DFT results

monoclinic ordered PdSe₁.₅S₀.₅ [#7], at 3 GPa by DFT (PBE) → computed band gap 0.00 eV
tetragonal ordered Ga₀.₅Al₀.₅P₀.₂₅As₀.₇₅ [#115], +0.5% biaxial strain in the (001) plane by DFT (r2SCAN) → computed band gap 1.59 eV
CdHgZnS3 [P3m1], +4.5% shear strain between [1-100] and [11-20] by HSE06@PBE → computed band gap 1.43 eV
orthorhombic Ti₃SrBa₂O₉ [#38], -1.5% biaxial strain in the (001) plane, other dimensions held by DFT (PBEsol) → computed band gap 1.93 eV
cubic CaSO₄ [#216] by DFT (PBEsol) → computed band gap 5.16 eV
tetragonal Ru₂ThGe₂ [#139], +1.6% uniaxial strain along [110] by DFT (r2SCAN) → computed band gap 0.00 eV
1T-HfSe2 [P-3m1] by DFT (r2SCAN) → computed band gap 0.59 eV; vs measured: band gap 1.13 eV
YTiO2S [P4/mmm], on the lattice of PrTiO2S by DFT (PBE) → computed band gap 0.00 eV
zinc-blende GaAs by GW (G0W0 from PBE) → computed band gap 0.96 eV; vs measured: band gap 1.4 eV (cubic, 298 K)
monoclinic AlGa₂Sc₃N₆ [#8] by PBEsol0 → computed band gap 4.23 eV
wurtzite ZnS [P63mc] by DFT-LDA → computed band gap 2.03 eV; vs measured: band gap 3.91 eV (2H, 2 K, gap at Gamma)
rhombohedral VCs₂Cl₃Br₃ [#160], at 3 GPa by hybrid DFT (HSE06) → computed band gap 0.00 eV
Sb2SeTe2 [R3m], -1% uniaxial strain along [11-20] by r2SCAN+rVV10 (remark: doubtful: the k-points may have missed a band edge, or a crossing of bands) → computed band gap 0.55 eV; vs measured: unstrained Sb2SeTe2 (alloy, R-3m): band gap 0.42 eV (98 K, FTIR)
rhombohedral ZrMgO₃ [#148], at 3 GPa by DFT (PBEsol) → computed band gap 4.53 eV
ZrSSe, sheet, -1.6% biaxial strain in its plane by vdW-DF-C09 → computed band gap 0.37 eV
hexagonal InN by r2SCAN0 → computed band gap 1.42 eV; vs measured: band gap 0.7 eV (wurtzite, 298 K, approximate)